- Ir4As4Te3Se in R3: DFT-LDA (remark: doubtful: it includes the strain energy of another functional's geometry) formation energy -0.45 eV/atom
- AlCo2Fe2 in R-3m, no. 166: HISS density of states within about 0.2 eV of the Fermi level 0.296 states/eV per atom, spin polarisation near the Fermi level -17.24 %, largest spin moment on one atom 3.249 μB
- Al3PAs2 in Imm2, no. 44, at p = 4 GPa: PET-OMat-S (machine-learned potential) mean lattice thermal conductivity at 300 K 44.69 W/(m K), mean lattice thermal conductivity at 300 K with a single isotope of each element 44.69 W/(m K)
- Ag2Si in Immm, no. 71: PET-OMAD-S (machine-learned potential) volume 16.0 Å³/atom
- rhombohedral Al4C3, +2% (10-10) biaxial strain, out-of-plane dimension fixed: HSE06 hybrid DFT calculated smallest direct gap 2.883 eV
- Mo2TaN3 in R32, no. 155: optB88-vdW formation energy -0.79 eV/atom
- AlGaZn2Ca in I-4m2, no. 119: PBEsol+D3(BJ) formation energy -0.33 eV/atom
- W4La2SiGe3C2 in I4mm, no. 107, under uniaxial strain of +0.8% in the [110] direction: r2SCAN meta-GGA calculated band gap 0.00 eV
- Hg4SSe2Te in P3m1, no. 156: PET-OMat-S (machine-learned potential) shear modulus (Hill average) 13.59 GPa, Young's modulus (Hill average) 36.57 GPa, elastic constant C11 57.08 GPa, elastic constant C12 32.39 GPa, elastic constant C13 26.73 GPa, elastic constant C33 70.30 GPa
- NiPt2Ir in Pmmm, no. 47: DFT (PBEsol) net magnetic moment 0.07 μB/atom
- AlGa3SeTe5 in Cm, no. 8: vdW-DF2 (remark: doubtful: it includes the strain energy of another functional's geometry) formation energy -0.36 eV/atom
- Na2Li3InO4 in C2: r2SCAN meta-GGA mean distance from Li to its 4 nearest neighbours 2.032 Å, mean distance from Na to its 4 nearest neighbours 2.230 Å
- LiSr2AgO4 in P4/mmm, +3% uniaxial strain along [001], other dimensions held: AM05 (remark: without LO-TO splitting) highest zone-center phonon frequency 569 cm-1
- HfSe2 in R-3m: r²SCAN+D3(BJ) (remark: without LO-TO splitting) highest zone-center phonon frequency 221 cm-1
- WLiRbO4 in I-4, no. 82, under uniaxial strain of -3.6% in the [001] direction: DFT (PBEsol) energy relative to the unstrained cell 1.589 meV/atom, uniaxial stress, positive in tension -0.834 GPa
- Ba2CaWO6 in Fm-3m: HSE06 hybrid DFT volume 14.8 Å³/atom; vs experiment: Ba2CaWO6 (I4/m): volume 14.76 Å³/atom (diffraction)
- SnSi4GeC4 in Cm: HISS density of states within about 0.4 eV of the Fermi level 0.049 states/eV per atom, energy of mixing from SnSi4Ge5 and SnSi4C5 in the Imm2 structure 236.4 meV/atom
- CuRu2Hf3 in P4/mmm, no. 123: r²SCAN+rVV10 volume 16.7 Å³/atom
- GaNiMg in I4mm, no. 107: PBEsol+DMFT largest lasting moment of a d shell in the paramagnet 0.038 μB, largest instantaneous moment of a d shell 0.914 μB, mass enhancement of the quasiparticles 1.137
- Pt7Au in Fm-3m: r2SCAN meta-GGA lowest optical phonon at the zone centre (negative if imaginary) 78.95 cm⁻¹
- Al4NbTi3 in Pm, no. 6: rSCAN (remark: doubtful: it includes the strain energy of another functional's geometry) energy of mixing from TiAl and NbAl in the Pnma structure -6.768 meV/atom
- AlSc2YN4 in Cmmm, no. 65, biaxial ε∥ = +1.2%, (010) plane: rSCAN volume 11.6 Å³/atom
- RbKH2F4 in I422, no. 97: vdW-DF2 formation energy -2.49 eV/atom
- NaCs5H4F2 in Cmmm, no. 65: DFT (PBEsol) (remark: doubtful: the cell and its end members may not have kept one structure) energy of mixing from Cs3H2F and Na3H2F in the I4/mmm structure 47.05 meV/atom
- La2MgCa in Pmm2, no. 25: HSE06 hybrid DFT density of states within about 0.2 eV of the Fermi level 1.137 states/eV per atom, mean Fermi velocity 3.131 10⁵ m/s
- Al5As4Sb in I-4m2, no. 119: PET-OMat-S+D3(BJ) (machine-learned potential) shear modulus (Hill average) 36.53 GPa, Young's modulus (Hill average) 93.05 GPa, elastic constant C11 124.7 GPa, elastic constant C12 28.54 GPa, elastic constant C13 52.49 GPa, elastic constant C33 100.5 GPa
- Sc3In2N5 in C2/m, no. 12, fixed Y2Sc3N5 cell: HSE06 hybrid DFT calculated smallest direct gap 2.458 eV
- CuIn2Co in P4/mmm, no. 123: PBEsol+DMFT (remark: not the ground state) largest lasting moment of a d shell in the paramagnet 0.488 μB, largest instantaneous moment of a d shell 1.414 μB, mass enhancement of the quasiparticles 1.842
- TaLaAs2 in R-3m, no. 166: r2SCAN meta-GGA density 8.658 g/cm³, mean distance to the nearest neighbour 2.753 Å, lattice constant a 3.970 Å, lattice constant c 19.80 Å, mean distance from the Ta site to its 6 nearest neighbours 2.672 Å
- L12 Pt3V, under uniaxial strain of +1% in the [111] direction: r²SCAN+SOC (remark: doubtful) net magnetic moment 0.34 μB/atom; vs experiment: unstrained Pt3V (Cu3Au type, Pm-3m): saturation moment per atom 0.0253 μB (atomically ordered)
- Zn3BeSe4 in I-42m, no. 121: PET-OMat-S+D3(BJ) (machine-learned potential) mean lattice thermal conductivity at 300 K 14.44 W/(m K), lattice thermal conductivity across the c axis at 300 K 15.08 W/(m K), lattice thermal conductivity along the c axis at 300 K 13.16 W/(m K), mean lattice thermal conductivity at 300 K with a single isotope of each element 15.42 W/(m K)
- AlSn3C3N in Pm: r2SCAN meta-GGA lowest optical phonon at the zone centre (negative if imaginary) 102.1 cm⁻¹